Compound, Space group, System, Method, Remark, Result, experiment
NbMoW₄CN₅, No. 6, -, DFT (r2SCAN), -, E_f -0.44 eV atom⁻¹, -
Sr6RhPt, P-31c, "neutral Rh vacancy, 32-atom cell, from the pure elements", TM, doubtful: it includes the strain energy of another functional's geometry, ΔE_f 0.01 eV, -
Ta₄AuC₂As(112̄0), No. 187, film 8.1 angstroms in thickness, DFT (PBEsol), -, surface energy σ 2.70 J/m2, -
V₂Ni₃(100), No. 63, film 19.0 angstroms in thickness, HSEsol, -, electronic density of states near the Fermi level (within about 0.2 eV) 0.399 states/eV per atom; degree of spin polarisation around E_F 11.12 %; maximum spin magnetic moment on a single atom 1.456 μB, -
Ti2TaAl9, C2/m, "(100) surface, 6.8 Å film", hybrid DFT (HSE06), -, theoretical E_gap 0.00 eV, -
Ti₂MnFeRh₂Al₂, No. 115, -, r2SCAN+rVV10, -, electronic density of states near the Fermi level (within about 0.4 eV) 0.441 states/eV per atom; degree of spin polarisation around E_F -79.40 %; maximum spin magnetic moment on a single atom 1.498 μB, -
Y5Si3, P63/mcm, "Zr substituting for Y (8-fold site), 1 in 20", DFT (PBEsol), -, substitutional energy 0.13 eV, -
IrBi₂(110), No. 12, film 7.8 angstroms in thickness, TM, -, vacuum work function 4.32 eV, -
CsRbOsO₄, No. 82, -, DFT (PBEsol), -, transverse wave speed c_T in a polycrystalline solid 0.882 km/s; Debye temperature from elastic constants 99.95 K, -
Nb5AlSn2, I4/mcm, "(101) surface, 9.2 Å film", DFT (PBEsol), -, vacuum work function 4.14 eV, -
IrAsTe, P213, "O substituting for As, 1 in 8", SevenNet-0 (machine-learned potential), -, substitutional energy 2.01 eV, -
Sc2NiIn2Sn4, Cmmm, -, DFT (PBEsol), -, E_f -0.43 eV atom⁻¹, -
CoPt₅(101), No. 123, film 10.6 angstroms in thickness, SOGGA, -, magnetic moment per atom 0.52 Bohr magnetons per atom, -
Pb₈S₂Te₅Se, No. 10, -, hybrid DFT (HSE06), -, theoretical density 7.976 g/cm^3; average nearest-neighbor distance 3.119 Å; unit cell dimension a 7.752 Å; unit cell dimension b 4.478 Å; lattice constant c 14.85 Å; β (conventional cell) 99.99 deg, -
2H-TaS₂, -, "two-dimensional (2D) nanosheet, N = 3 layers", rev-vdW-DF2, -, vacuum work function 6.15 eV, TaS2 (P63/mmc): work function 5.6 eV
cinnabar CdTe, P3121, "Se substituting for Te, 1 in 12", PET-OMAD-S (machine-learned potential), -, substitutional energy -0.29 eV, -
HfNbIn, No. 107, -, DFT (r2SCAN), -, electronic density of states near the Fermi level (within about 0.4 eV) 0.928 states/eV per atom, -
SiGe(001), No. 51, "d_slab = 16.6 Å, hydrogen termination", hybrid DFT (HSE06), -, "theoretical direct gap E_g,dir 1.315 eV", -
La₂VAsO₈, No. 119, -, hybrid DFT (HSE06), -, optical transition energy (median) 10.36 eV, -
HfSbS₄, -, two-dimensional (2D) nanosheet, BEEF-vdW, -, vacuum work function 6.15 eV, -
Au₃Ag₁₂In, No. 123, "neutral point defect V_{Ag} (site 5 of 5), 32-atom supercell, elemental reference states", SevenNet-0 (machine-learned potential), -, ΔE_f 0.46 eV, -
Sr2HfSnO6, P21/c, "Sc substituting for Hf, 1 in 4", hybrid DFT (HSE06), doubtful: it includes the strain energy of another functional's geometry, substitutional energy 3.93 eV, -
CdHg₂Te₃, No. 25, "neutral point defect V_{Hg} (site 3 of 3), 24-atom supercell, elemental reference states", hybrid DFT (HSE06), doubtful: it includes the strain energy of another functional's geometry, ΔE_f 2.59 eV, -
α-PbO2-type SnO₂, -, "point defect Br_{O}, sublattice concentration 1/16", DFT (PBEsol), -, theoretical largest energy gap near the Fermi level 0.365 eV; theoretical energy separation between the highest filled and lowest empty states 0.000 eV, "SnO2 (Pbcn): band gap 3.74 eV (film, optical transmission)"